Simulation summary

formula, space group, theory, volume [Å^3/atom], experimental value
FeB (iron boride), Pnma, PBEsol, 7.7, "volume 8.23 Å³/atom (300 K, diffraction)"